With r2SCAN meta-GGA, we obtain for Al3BC [P3m1] a bulk modulus of 93 GPa.
Experimentally, InVO4 (Cmcm) has a bulk modulus of 69 GPa (powder, synchrotron X-ray diffraction in a diamond-anvil cell). With r²SCAN+U, we obtain for monoclinic indium orthovanadate [P2₁/m, no. 11] a bulk modulus of 121 GPa.
With r²SCAN+rVV10, we obtain for trigonal Pt₂Ba₆Si [P-3m1, no. 164] a bulk modulus of 13 GPa.
Calculations on monoclinic KCaLaO₂F₄ [Cm, no. 8] with DFT (PBEsol) yield a bulk modulus of 49 GPa.
With r2SCAN meta-GGA, we obtain for orthorhombic Al₅ZrHfSi [Imm2, no. 44] a bulk modulus of 113 GPa.
Calculations on WMoO4 [Cmmm] with r²SCAN+U yield a bulk modulus of 234 GPa.
Calculations on tetragonal IrRh₃Sc₄ [I4/mmm, no. 139] with r2SCAN meta-GGA yield a bulk modulus of 158 GPa.
Calculations on Ag2InGaTe2Se2 [C2] with r2SCAN meta-GGA yield a bulk modulus of 47 GPa.
Calculations on rhombohedral Hf₄GeSe₉ [R-3m, no. 166] with r²SCAN+rVV10 yield a bulk modulus of 33 GPa.
Calculations on monoclinic HgCu₂GeTe₃S [Cm, no. 8] with r²SCAN+rVV10 yield a bulk modulus of 59 GPa.
Calculations on orthorhombic VEr₂O₅ [Pnma, no. 62] with r²SCAN+U yield a bulk modulus of 151 GPa.
With r2SCAN meta-GGA, we obtain for V4C2P [Cmcm] a bulk modulus of 252 GPa.
Calculations on orthorhombic MoSc₂B₅ [Cmcm, no. 63] with r2SCAN meta-GGA yield a bulk modulus of 228 GPa.
With r2SCAN meta-GGA, we obtain for monoclinic Sc₄Y₂Si₆O₂₁ [C2, no. 5] a bulk modulus of 161 GPa.
With r2SCAN meta-GGA, we obtain for orthorhombic Sc₂SbS [Pnma, no. 62] a bulk modulus of 83 GPa.
With r²SCAN+D4, we obtain for trigonal Ag₂YLi₂Te₄ [P-3m1, no. 164] a bulk modulus of 35 GPa.
With r²SCAN+rVV10, we obtain for La3Ag3Bi4 [I-43d] a bulk modulus of 66 GPa.
As measured, MgS (Fm-3m) has a bulk modulus of 78.9 GPa. With r²SCAN+rVV10, we obtain for B4 magnesium monosulfide a bulk modulus of 61 GPa.
With r2SCAN meta-GGA, we obtain for triclinic GaTlCs₆Sb₄ [P-1, no. 2] a bulk modulus of 11 GPa.
With r2SCAN meta-GGA, we obtain for Ta3Co2Ni4Zn3 [P-3m1] a bulk modulus of 202 GPa.
With r²SCAN+rVV10, we obtain for orthorhombic RhH₃ [Cmcm, no. 63] a bulk modulus of 62 GPa.
With r²SCAN+rVV10, we obtain for rhombohedral Bi₂AgTlTe₄ [R-3m, no. 166] a bulk modulus of 42 GPa.
With r²SCAN+U, we obtain for CaMn4O5 [P-1] a bulk modulus of 149 GPa.
Calculations on monoclinic Dy₅S₇ [C2/m, no. 12] with r²SCAN+rVV10 yield a bulk modulus of 88 GPa.
Calculations on ScBi [P63/mmc] with r2SCAN meta-GGA yield a bulk modulus of 63 GPa.
Calculations on cubic AgBa₂P [Fm-3m, no. 225] with r²SCAN+rVV10 yield a bulk modulus of 39 GPa.
Calculations on hexagonal silver metatitanate [P6₃/mcm, no. 193] with r²SCAN+U yield a bulk modulus of 115 GPa.
With r2SCAN meta-GGA, we obtain for hexagonal AlV₃Zr₂ [P6₃/mmc, no. 194] a bulk modulus of 108 GPa.
With r²SCAN+rVV10, we obtain for Sb4Se5S [P21] a bulk modulus of 20 GPa.
With r²SCAN+rVV10, we obtain for monoclinic ZnRb₂GeTe₄ [C2/c, no. 15] a bulk modulus of 20 GPa.
Calculations on hexagonal NbOF [P6₃mc, no. 186] with r²SCAN+rVV10 yield a bulk modulus of 92 GPa.
Calculations on rhombohedral Cs₃Rb₅Se₄H₄I₄ [R3m, no. 160] with r²SCAN+rVV10 yield a bulk modulus of 11 GPa.